Comparing methods with experiment: volume

### C5H5N3O (P21/c)
| source | value | notes |
|---|---|---|
| r²SCAN+rVV10 | 9.07 Å³/atom | calculated |
| expt. | 9.69 Å³/atom | 122 K, diffraction |
| expt. | 9.66 Å³/atom | 90 K, diffraction |
| expt. | 9.87 Å³/atom | 291 K, diffraction |
| expt. | 9.65 Å³/atom | 100 K, diffraction |

### LaAlGe (I41md)
| source | value | notes |
|---|---|---|
| rev-vdW-DF2 | 23.79 Å³/atom | calculated |
| revPBE | 24.22 Å³/atom | calculated |
| revPBE+D3(BJ) | 22.52 Å³/atom | calculated |
| hybrid DFT (HSE06) | 23.32 Å³/atom | calculated |
| PET-OMat-S (machine-learned potential) | 23.67 Å³/atom | calculated |
| DFT-PBE | 23.67 Å³/atom | calculated |
| DFT-PBEsol | 22.81 Å³/atom | calculated |
| HSE12s | 23.36 Å³/atom | calculated |
| expt. | 23.23 Å³/atom | diffraction |

### K5Li2EuF10 (Pnma)
| source | value | notes |
|---|---|---|
| DFT (r2SCAN) | 14.92 Å³/atom | calculated |
| expt. | 15.18 Å³/atom | 295 K, diffraction |

### Tl2Te (C2/c)
| source | value | notes |
|---|---|---|
| DFT-PBEsol | 32.02 Å³/atom | calculated |
| hybrid DFT (HSE06) | 35.21 Å³/atom | calculated |
| rVV10 | 35.12 Å³/atom | calculated |
| r²SCAN+D3 | 33.5 Å³/atom | calculated |
| MACE-MPA-0 (a learned potential that was trained on PBE), at its own relaxed structure and not DFT's | 36.5 Å³/atom | calculated |
| DFT-PBE | 36.19 Å³/atom | calculated |
| DFT (r2SCAN) | 34.85 Å³/atom | calculated |
| PBE0 | 35.17 Å³/atom | calculated |
| expt. | 32.68 Å³/atom | 293 K, diffraction |

### Ce2SiS5 (P21/c)
| source | value | notes |
|---|---|---|
| DFT (r2SCAN) | 23.01 Å³/atom | calculated |
| expt. | 22.72 Å³/atom | diffraction |

### BaHo2NiO5 (Immm)
| source | value | notes |
|---|---|---|
| DFT-PBE | 13.72 Å³/atom | calculated |
| hybrid DFT (HSE06) | 13.43 Å³/atom | calculated |
| DFT (r2SCAN) | 13.41 Å³/atom | calculated |
| r²SCAN+U | 13.49 Å³/atom | calculated |
| expt. | 13.66 Å³/atom | diffraction |
| expt. | 13.48 Å³/atom | diffraction |

### HoNiC2 (Amm2)
| source | value | notes |
|---|---|---|
| DFT (r2SCAN) | 11.86 Å³/atom | calculated |
| DFT-PBE | 12.06 Å³/atom | calculated |
| expt. | 11.90 Å³/atom | diffraction |

### tetragonal spinel NiCr2O4
| source | value | notes |
|---|---|---|
| PBE+U | 10.68 Å³/atom | calculated |
| r²SCAN+U | 10.32 Å³/atom | calculated |
| expt. | 10.07 Å³/atom | diffraction |
| expt. | 10.22 Å³/atom | 200 K, diffraction |

### Ba4Sm4Zn3PtO15 (P63mc)
| source | value | notes |
|---|---|---|
| DFT (r2SCAN) | 14.69 Å³/atom | calculated |
| expt. | 14.79 Å³/atom | diffraction |

### B1 YbAs
| source | value | notes |
|---|---|---|
| r²SCANh | 24.39 Å³/atom | calculated |
| DFT (LDA) | 22.22 Å³/atom | calculated |
| DFT-PBEsol | 23.1 Å³/atom | calculated |
| DFT (r2SCAN) | 24.09 Å³/atom | calculated |
| vdW-DF2 | 26.81 Å³/atom | calculated |
| hybrid DFT (HSE06) | 24.31 Å³/atom | calculated |
| PBE0 | 25.37 Å³/atom | calculated |
| rev-vdW-DF2 | 23.88 Å³/atom | calculated |
| expt. | 23.12 Å³/atom | diffraction |

### Ni21Zn2B20 (I4/mmm)
| source | value | notes |
|---|---|---|
| DFT (r2SCAN) | 8.38 Å³/atom | calculated |
| expt. | 8.63 Å³/atom | 293 K, diffraction |

### C9H3Co2FO6 (C2/c)
| source | value | notes |
|---|---|---|
| r²SCAN+rVV10 | 10.71 Å³/atom | calculated |
| expt. | 11.00 Å³/atom | 150 K, diffraction |